First-principles data

gamma-MoC [P-6m2], at 12 GPa by PBE (remark: without LO-TO splitting) -> ω_max(Γ) 623 cm-1
FeSi-type RuSi [P2_13], -0.75% uniaxial strain along [001] by MS2 -> calculated minimum direct band gap 0.443 eV [measured: unstrained RuSi (P213): band gap = 0.26 eV (electrical transport)]
alpha-FeBiO3, +2% uniaxial strain along [0001] by PBE+U -> magnetic moment 0.0 μB per atom [measured: FeBiO3 (perovskite): saturation moment per atom = 0.01 μB (in a saturating field, 5 K, weak ferromagnetism of canted antiferromagnet, epitaxial film, SQUID magnetometry)]
Ba2AgSb [Fm-3m] by LDA (remark: without LO-TO splitting) -> ω_max(Γ) 101 cm-1
Y2O3 [Pbcn] by r²SCAN+rVV10 -> atomic volume 14 Å³ per atom [measured: Y2O3 (Ia-3): volume = 14.87 Å³/atom (diffraction)]
Ga5PAs2Sb2 [R3m], at 6 GPa by PBE -> lattice parameter a 4.039 Å, c-axis lattice parameter 49.66 Å, ρ 5.488 g/cc, average nearest-neighbor distance 2.428 Å, minimum first-shell distance around As 2.413 Å, longest As bond length in the first coordination shell 2.455 Å
Co2PtNi2 [R3m], +3.6% biaxial strain in the (11-20) plane, other dimensions held by PBEsol -> average nearest-neighbor distance 2.508 Å, minimum first-shell distance around Ni 2.516 Å, longest Ni bond length in the first coordination shell 2.745 Å
ZnMgO2 [P4/mmm] by WC -> atomic volume 10 Å³ per atom
Ti2MgCaO6 [Imm2] by SevenNet-0 (machine-learned potential) -> atomic volume 11 Å³ per atom
V2O5 [I4/mmm] by r2SCAN -> atomic volume 15 Å³ per atom [measured: V2O5 (Pmmn): volume = 12.91 Å³/atom (diffraction)]
Zr6CN5 [C2/m], +1% biaxial strain in the (010) plane by LDA -> electronic DOS in a window of about ±0.4 eV centered on the Fermi energy 0.301 states/eV per atom
Zr3SrO6 [R32], on the lattice of SrTi3O6 by PBEsol -> electronic DOS in a window of about ±0.2 eV centered on the Fermi energy 0.614 states/eV per atom
K2CdZnBi2 [P-6m2] by PET-MAD-S 1.6 (machine-learned potential) (remark: without LO-TO splitting) -> ω_max(Γ) 159 cm-1
Ni4PtCo3Si4 [Pm] by SevenNet-0 (machine-learned potential) -> lowest optical phonon frequency at Γ (imaginary shown as negative) 73.57 cm-1
Nb5TaTiN7 [I4mm], +3.6% shear strain between [001] and [100] by PBE -> electronic DOS in a window of about ±0.4 eV centered on the Fermi energy 0.454 states/eV per atom, strain energy E_s 3.569 meV/atom, shear stress component 3.061 GPa
InScO3 [R3c], +2% biaxial strain in the (0001) plane by PET-OMAD-S (machine-learned potential) -> strain energy E_s 8.768 meV/atom, half-trace of the in-plane stress tensor (compression negative) 5.869 GPa
Pd4PtCo4Fe3 [Pmm2] by PBEsol -> lattice parameter a 3.709 Å, cell length b 3.713 Å, c-axis lattice parameter 10.97 Å, ρ 11.25 g/cc, average nearest-neighbor distance 2.583 Å, minimum first-shell distance around Pd 2.544 Å
CaBaHfZrO6 [Pm] by PBEsol -> atomic volume 14 Å³ per atom
YAlO3 [R-3], +1.5% biaxial strain in the (0001) plane by PET-OMAD-S (machine-learned potential) -> atomic volume 11 Å³ per atom [measured: unstrained YAlO3 (P63/mmc): volume = 12.34 Å³/atom (diffraction)]
Sr2CuO2Br2 [I4/mmm], +2.4% biaxial strain in the (100) plane, other dimensions held by PBE+D4 -> electronic DOS in a window of about ±0.2 eV centered on the Fermi energy 0.143 states/eV per atom, strain energy E_s 7.079 meV/atom, half-trace of the in-plane stress tensor (compression negative) 2.208 GPa
BiRuO3 [R3c], +2.4% uniaxial strain along [0001] by PBE -> electronic DOS in a window of about ±0.2 eV centered on the Fermi energy 0.696 states/eV per atom
In5Au2 [I4/mmm], at 8 GPa by vdW-DF-cx -> atomic volume 21 Å³ per atom
ThCr2Si2-type Ni2BaAs2, +2.25% biaxial strain in the (001) plane by PBE -> DOS at E_F 0.721 states/eV per atom
HfSi3C2Ge2 [P3m1], at 6 GPa by PBE -> electronic DOS in a window of about ±0.2 eV centered on the Fermi energy 0.358 states/eV per atom